rock-salt NaCl (Fm-3m) by PBEsol => volume 22 Å³/atom; vs expt.: volume 22.43 Å³/atom (298 K, diffraction)